DFT results

compound	space group	functional	atomic volume [Å3/atom]	measured
AgC$_4$N$_3$	Ima2	r2SCAN+D4	15.1	-
Sr$_2$GaSiC$_6$	P$\bar{6}$m2	r²SCAN	15.1	-
Au2Sn	Pnma	r²SCAN	21.4	-
Li2SrTa2O7	I4/mmm	HSE06	11.8	volume 11.83 Å³/atom (diffraction)
Ag2MnHfS4	Pm	r2SCAN+rVV10	20.2	-
TlInSn$_2$S$_4$	P2/m	r2SCAN+rVV10	23.6	-
KMn$_4$As$_3$	P4/mmm	r2SCAN+rVV10	21.5	-
Fe$_3$Ru$_4$Ge	Im$\bar{3}$m	r²SCAN	13.1	-
tetragonal CoSe	-	r²SCAN	19.3	CoSe (P63/mmc): volume 15.12 Å³/atom (diffraction)
BiIn$_2$Se$_3$I	R3m	r2SCAN+rVV10	31.6	-
CeAu4Si12	Im-3	r²SCAN	17.9	-
Li$_2$Al$_2$Te$_3$Se	C2	r2SCAN+rVV10	27.8	-